DFT (r2SCAN) run on Re8CuBe5 (P4/mmm, no. 123) finished: bulk elastic modulus = 250 GPa
r2SCAN+rVV10 run on InTaCl3 (R-3) finished: bulk elastic modulus = 22 GPa
DFT (r2SCAN) run on Au4Be2Bi (Cmcm, no. 63) finished: bulk elastic modulus = 81 GPa
r2SCAN+U run on Sr3MnV2O8 (P21) finished: bulk elastic modulus = 136 GPa
DFT (r2SCAN) run on Ir6Bi5S2 (R-3m, no. 166) finished: bulk elastic modulus = 87 GPa
DFT (r2SCAN) run on InGa3BiSb3 (R3m, no. 160) finished: bulk elastic modulus = 47 GPa
DFT (r2SCAN) run on vanadium dioxide (P21/c, no. 14) finished: bulk elastic modulus = 234 GPa [expt.: VO2 (monoclinic M1, P21/c): bulk modulus = 194 GPa (single crystal, 300 K, single-crystal XRD equation of state)]
r2SCAN+rVV10 run on HgIn2Se3Br2 (C2, no. 5) finished: bulk elastic modulus = 21 GPa
DFT (r2SCAN) run on Ac2Ge2O7 (P21/c, no. 14) finished: bulk elastic modulus = 84 GPa
DFT (r2SCAN) run on KIrO2 (P63/mmc, no. 194) finished: bulk elastic modulus = 134 GPa
DFT (r2SCAN) run on NaIO3 (R3c) finished: bulk elastic modulus = 37 GPa
r2SCAN+U run on Zn3MnO4 (I-42m, no. 121) finished: bulk elastic modulus = 142 GPa
DFT (r2SCAN) run on ReB (P-6m2, no. 187) finished: bulk elastic modulus = 365 GPa
DFT (r2SCAN) run on Pb4Sn2TaAsO13 (P21, no. 4) finished: bulk elastic modulus = 143 GPa
DFT (r2SCAN) run on Sc6C2O2N (C2/m, no. 12) finished: bulk elastic modulus = 146 GPa
DFT (r2SCAN) run on Ti3Co2Cu2Sb4 (R-3m, no. 166) finished: bulk elastic modulus = 117 GPa
DFT (r2SCAN) run on 2H-LiTaS2 finished: bulk elastic modulus = 92 GPa
DFT (r2SCAN) run on LiNbTe2 (P63/mmc, no. 194) finished: bulk elastic modulus = 53 GPa
DFT (r2SCAN) run on CsAsOF2 (P212121) finished: bulk elastic modulus = 21 GPa
DFT (r2SCAN) run on AgGaSeS (Cc, no. 9) finished: bulk elastic modulus = 61 GPa
DFT (r2SCAN) run on ScSbS3 (Pnma, no. 62) finished: bulk elastic modulus = 30 GPa
DFT (r2SCAN) run on AgIn2AsS2 (Cmc21, no. 36) finished: bulk elastic modulus = 56 GPa
DFT (r2SCAN) run on Ra3Bi4O12 (P4/mmm, no. 123) finished: bulk elastic modulus = 117 GPa
r2SCAN+rVV10 run on Tm3S4 (Pmmm) finished: bulk elastic modulus = 79 GPa
DFT (r2SCAN) run on Ca6FeN5 (Pbcm, no. 57) finished: bulk elastic modulus = 83 GPa
DFT-PBEsol run on Mo4Ga3Al17 (C2) finished: bulk elastic modulus = 126 GPa
r2SCAN+rVV10 run on SrCa3Sb4S8F4 (P1, no. 1) finished: bulk elastic modulus = 30 GPa
r2SCAN+rVV10 run on Ti2SeS3 (P-3m1, no. 164) finished: bulk elastic modulus = 40 GPa
r2SCAN+rVV10 run on Cs2Te2S (Pnma, no. 62) finished: bulk elastic modulus = 14 GPa
r2SCAN+rVV10 run on KMgBr3 (Pnma, no. 62) finished: bulk elastic modulus = 24 GPa
DFT (r2SCAN) run on HgCd2ZnSb4 (Pc, no. 7) finished: bulk elastic modulus = 47 GPa
r2SCAN+U run on FeSbO3 (Pnma) finished: bulk elastic modulus = 154 GPa